Simulation summary

CdCl2-type MgCl₂, free holes by r2SCAN+SOC => peak τ-scaled power factor σS²/τ at 300 K 11 ×10¹⁰ W/(m K² s), peak τ-scaled power factor σS²/τ at 600 K 28 ×10¹⁰ W/(m K² s), peak τ-scaled power factor σS²/τ at 900 K 48 ×10¹⁰ W/(m K² s)
LiCdBO₃ (No. 2) by r2SCAN => mean atomic volume 10.9 Å^3/atom [measured: volume 10.99 Å³/atom (diffraction)]
Ti15Si9C (P63mc) by PBEsol => relative increase in electrical resistivity with temperature at 300 K 0.39 % per K, electrical resistivity at 77 K 9.7 μΩ-cm, 8 nm wire resistivity at 300 K along the best of three axes 62 μΩ-cm, current-weighted electron mean free path at 300 K 2.8 nm, Drude lifetime τ_D at T = 300 K 13 fs, κ_e (Wiedemann–Franz, 300 K) 8.4 W/(m K)
In2AlAsSe3 (Cm), electrons by HSE06+SOC => max. power factor/τ (Seebeck magnitude ≥ 100 μV/K, T = 600 K) 4.3 ×10¹⁰ W/(m K² s), max. power factor/τ (Seebeck magnitude ≥ 100 μV/K, T = 900 K) 9.1 ×10¹⁰ W/(m K² s)
Y₂GeO₅ (No. 62), CB electrons by HSE06+SOC => thermoelectric power (TEP) at 900 K with doping of 1e+18 per cubic centimetre -540 uV/K, thermoelectric power (TEP) at 900 K with doping of 1e+19 per cubic centimetre -343 uV/K, thermoelectric power (TEP) at 900 K with doping of 1e+20 per cubic centimetre -161 uV/K
BaSrAs2 (P-62m) by r2SCAN+rVV10 and r2SCAN (remark: signs depend on the cell's orientation) => piezoelectric tensor component e11 -0.03 C/m²
SrNb₄O₆ (No. 123) by r2SCAN => superconducting energy gap 0.021 meV, relative spread of the superconducting gap 250 %, London magnetic penetration depth 75 nm, SC coherence length (ξ) 3500 nm, electronic specific heat coefficient γ including electron-phonon enhancement 7.2 mJ/(K² mol of formula units), Fermi-level density of states g(E_F) summed over spin 0.21 per eV per atom
Na₄TiO₄ (No. 2) by r2SCAN => Na RMS displacement per axis at 0 K 0.064 Å, Ti RMS displacement per axis at 0 K 0.040 Å, O RMS displacement per axis at 0 K 0.063 Å
Li₂Ga₂GeS₆ (No. 43) by r2SCAN => C11 74.1 GPa, C12 20.0 GPa, C13 24.0 GPa, C22 63.2 GPa, C23 16.9 GPa, C33 48.4 GPa
CaAg2TiS4 (I-42m) by r2SCAN (remark: signs depend on the cell's orientation) => electronic contribution to the electro-optic coefficient r41 3.97 pm/V, electronic contribution to the electro-optic coefficient r63 4.34 pm/V
matlockite-type CaHBr, temperature: 300 K by r2SCAN+rVV10 => median group velocity of heat-carrying phonons along the direction of lowest thermal conductivity 1.1 km/s, median lifetime of heat-carrying phonons along the direction of lowest thermal conductivity 6.3 ps
trigonal Ge₂Sb₂Te₅, free holes by HSE06+SOC => thermoelectric power (TEP) at 900 K with doping of 1e+18 per cubic centimetre -2 uV/K, thermoelectric power (TEP) at 900 K with doping of 1e+19 per cubic centimetre 6 uV/K, thermoelectric power (TEP) at 900 K with doping of 1e+20 per cubic centimetre 62 uV/K, thermoelectric power (TEP) at 900 K with doping of 1e+21 per cubic centimetre 33 uV/K